When Fe3NiN in Pm-3m (on the lattice of Fe3PdN) is calculated with MACE-MPA-0 (machine-learned potential), the shear modulus (Hill average) is 74.72 GPa, the Young's modulus (Hill average) is 193.0 GPa, the elastic constant C11 is 261.7 GPa, the elastic constant C12 is 100.6 GPa, the elastic constant C44 is 71.05 GPa and the Poisson's ratio (Hill average) is 0.291. We ran HSE on Ti2Si3C5 in P3m1 (at 5 GPa) and found that its computed smallest direct gap is 2.066 eV. We ran GGA-PBEsol on fluoroperovskite CsCaF3 and found that its density is 4.201 g/cm³, its mean distance to the nearest neighbour is 2.434 Å, its lattice constant a is 4.496 Å and its mean distance from the Ca site to its 6 nearest neighbours is 2.248 Å. Measurements on it find a = 4.522 Å (perovskite, cubic or pseudocubic cell). When a sheet of Hf2ZrTi2S10 is calculated with GGA-PBEsol, the ionization energy is 6.08 eV. When HfNbGe4 in F222 (-1.5% biaxial strain in the (001) plane) is calculated with PET-MAD-S 1.6 (machine-learned potential), the energy relative to the unstrained cell is 5.248 meV/atom and the mean in-plane stress, positive in tension is -3.482 GPa. When Nb2W3S5Se5 in Cm is calculated with PBE+D3(BJ), the density of states within about 0.4 eV of the Fermi level is 0.330 states/eV per atom. When GeSb2Te4 in No. 119 is calculated with LAK (remark: doubtful: it includes the strain energy of another functional's geometry), the energy relative to the R-3m structure is -29.49 meV/atom. We ran GGA-PBEsol on Ga-I and found that its volume is 19.4 Å³/atom. In the lab, it shows a volume of 19.47 Å³/atom (diffraction). We ran r²SCAN on W5Mo2N7 in P-6m2 (+1% uniaxial strain along [0001]) and found that its mean transverse strain is -0.306 %. We ran GGA-PBE on LiCuZrS3 in No. 63 ((001)-plane biaxial strain: +2.25%, cell clamped out of plane) and found that its energy relative to the unstrained cell is 5.937 meV/atom and its mean in-plane stress, positive in tension is 2.307 GPa. We ran GLLB-SC on TiO2 in No. 152 (+1.6% [1-100] uniaxial strain) and found that its computed smallest direct gap is 5.935 eV. Experiment gives unstrained TiO2 (anatase, I41/amd) a smallest direct gap of 3.5 eV. When PbMn2SeTe2 in Imm2 is calculated with r²SCAN, the mean electron effective mass is 1.15 m_e. We ran r²SCAN on CdZnSe2 in No. 115 and found that its elastic constant C33 is 78.31 GPa, its elastic constant C44 is 29.01 GPa, its Poisson's ratio (Hill average) is 0.337, its longitudinal speed of sound in a polycrystal is 3.978 km/s, its transverse speed of sound in a polycrystal is 1.972 km/s and its elastic Debye temperature is 223.7 K. We ran r²SCAN on rock-salt ZrN in Fm-3m (+3% uniaxial strain along [001]) and found that its volume is 12.3 Å³/atom. As measured, unstrained ZrN (Fm-3m) has a volume of 11.99 Å³/atom (diffraction). We ran RPBE on Hg2AsCl in No. 160 and found that its density of states within about 0.2 eV of the Fermi level is 0.120 states/eV per atom. We ran GGA-PBE on PtCoSe2 in No. 166 and found that its lowest optical phonon at the zone centre (negative if imaginary) is 77.05 cm⁻¹. We ran GGA-PBEsol on LiC in No. 71 ((001) biaxial strain, ε = +4.5%) and found that its lattice constant a is 3.749 Å, its lattice constant b is 5.049 Å, its lattice constant c is 5.263 Å, its density is 1.264 g/cm³, its mean distance to the nearest neighbour is 1.768 Å and its shortest distance from Li to its first shell of neighbours is 2.273 Å. In the lab, LiC (Immm) shows a = 3.656, b = 4.834, c = 5.442 Å (single crystal, powder X-ray diffraction, on the paper's own axes). In the lab, unstrained LiC (orthorhombic, Immm) shows a density of 1.31 g/cm³ (X-ray). When B4 MgSe is calculated with r²SCAN, the computed smallest direct gap is 3.359 eV. Experimentally, MgSe (zinc blende, F-43m) has a band gap of 4.05 eV (300 K). We ran DFT-LDA on HfZrCl8 in No. 3 ((001) biaxial strain, ε = -0.75%) (remark: doubtful) and found that its mean electron effective mass is 5.80 m_e. When TaNb3CB3 in R3m is calculated with MACE-MPA-0 (machine-learned potential), the elastic constant C44 is 224.2 GPa. When a sheet of Sb2S3 is calculated with DFT-LDA, the electron affinity is 5.16 eV. We ran PBE+D3(BJ) on MoWS4 in No. 12 ((100) biaxial strain, ε = +0.5%) and found that its longest distance from S to its first shell of neighbours is 2.410 Å and its strain normal to the (100) plane is -0.162 %. When InF3 in No. 221 (lattice parameters set to ScF3 values) is calculated with BLYP (remark: doubtful), the hole mass (harmonic mean over directions) is 2.977 m_e. We ran DFT-LDA on HgZn3S4 in No. 156 ((0001)-plane biaxial strain: +1.5%, cell clamped out of plane) and found that its computed smallest direct gap is 0.680 eV.